First-principles data

zinc-blende ZnS in F-43m
functional: PBEsol
E_f: -0.8 eV/atom
experiment: formation enthalpy -203 kJ/mol (β)

rhombohedral sodium yttrium tetrafluoride in #166
functional: PBE
E_f: -3.7 eV/atom
experiment: NaYF4 (alloy, P-6): formation enthalpy -2311 kJ/mol, or -3.992 eV/atom (298 K, oxide melt solution calorimetry)

cubic ordered LaSb0.25As0.75 in #221
functional: PBE
E_f: -1.5 eV/atom

trigonal Al2AsBi in #156
functional: PBE
E_f: -0.1 eV/atom

trigonal FeCo3Pd2 in #156
functional: PET-OMat-S (machine-learned potential)
E_f: 0.1 eV/atom

orthorhombic MnSnO4 in #65
functional: r²SCAN
remark: doubtful: it includes the strain energy of another functional's geometry
E_f: -1.9 eV/atom

RbScFeN2 in P-4m2
functional: MACE-MPA-0 (machine-learned potential)
remark: not the ground state
E_f: -0.5 eV/atom

tetragonal Au4ZrS4 in #121
functional: PBEsol
E_f: -0.3 eV/atom

monoclinic TaCu in #12
functional: PBE
E_f: 0.3 eV/atom

hexagonal barium zirconium trisulfide in #194
functional: PBEsol
E_f: -1.8 eV/atom

tetragonal GeWTe8 in #89
functional: PET-MAD-S 1.6 (machine-learned potential)
E_f: 0.1 eV/atom

rhombohedral AlGaMgSe4 in #160
functional: LDA
E_f: -0.8 eV/atom

rhombohedral YTaP2Cl2 in #166
functional: PET-OMat-S (machine-learned potential)
E_f: -0.7 eV/atom

W2Mo2SSe7 in P3m1
functional: r²SCAN+D3(BJ)
E_f: -0.7 eV/atom

monoclinic PbSnSTe in #12
functional: LDA
E_f: -0.4 eV/atom

tetragonal NaFeNb2O6 in #123
functional: PBEsol
remark: doubtful: it includes the strain energy of another functional's geometry
E_f: -2.0 eV/atom